Simulation summary

## scandium vanadium telluride (Sc2VTe5) in Pc, monoclinic
r2SCAN+rVV10 results
volume per atom: 28.3 A^3/atom

## HfZrFe4 in F-43m
r2SCAN results
volume per atom: 14.7 A^3/atom

## zinc gallium nitride (Zn3GaN3) in P2_1/c, monoclinic
r2SCAN results
volume per atom: 11.6 A^3/atom

## Sc3TiMnP5 in P3m1
r2SCAN+rVV10 results
volume per atom: 18.3 A^3/atom

## gamma-FeO(OH) in Cmc2_1, orthorhombic
r2SCAN+U+rVV10 results
volume per atom: 9.2 A^3/atom
experimental value: volume 9.31 Å³/atom (diffraction)

## SrScO2 in P4/mmm
r2SCAN+rVV10 results
volume per atom: 15.1 A^3/atom

## gallium tin tantalum sulfide (GaSnTaS5) in P-3, trigonal
r2SCAN+rVV10 results
volume per atom: 21.7 A^3/atom

## thorium cobalt boride (Th3Co13B2) in P6/mmm, hexagonal
r2SCAN results
volume per atom: 13.2 A^3/atom

## manganese iron vanadium fluoride (Mn3FeV2F12) in P2, monoclinic
r2SCAN+U results
volume per atom: 12.4 A^3/atom

## scandium tungsten telluride (Sc2WTe5) in P312, trigonal
r2SCAN+rVV10 results
volume per atom: 29.1 A^3/atom

## titanium tantalum niobium carbide (TiTaNb2C4) in R-3m, rhombohedral
r2SCAN results
volume per atom: 10.9 A^3/atom

## ZrSbAs in Pnnm, orthorhombic
r2SCAN+rVV10 results
volume per atom: 22.0 A^3/atom

## FeGa2Sn intermetallic in P4/mmm, tetragonal
r2SCAN results
volume per atom: 18.2 A^3/atom

## Cr3Ni3Pd intermetallic in I4mm, tetragonal
r2SCAN results
volume per atom: 12.3 A^3/atom

## Cs2Ag2SiF12 in C2/m
r2SCAN results
volume per atom: 17.8 A^3/atom

## NdNi2SbO6 in C2/m, monoclinic
r2SCAN+U+rVV10 results
volume per atom: 12.6 A^3/atom

## mercury thallium telluride (HgTl2Te) in P4/mmm, tetragonal
r2SCAN+rVV10 results
volume per atom: 30.1 A^3/atom

## NbMnBe2 in R-3m
PBEsol results
volume per atom: 11.2 A^3/atom

## aluminum niobium oxide (Al3NbO6) in C2/m, monoclinic
r2SCAN results
volume per atom: 10.0 A^3/atom

## barium zinc selenide (Ba2Zn3Se5) in Cm, monoclinic
r2SCAN results
volume per atom: 27.0 A^3/atom

## (NH4)3NaLiAl7TiF30 in P1, triclinic
HSE06 results
volume per atom: 10.6 A^3/atom

## HfMnZn2 intermetallic in P6_3mc, hexagonal
r2SCAN results
volume per atom: 15.7 A^3/atom

## Ru2InSb5 in P21
r2SCAN+rVV10 results
volume per atom: 24.5 A^3/atom

## barium copper telluride (Ba2CuTe3) in Cmcm, orthorhombic
r2SCAN results
volume per atom: 37.7 A^3/atom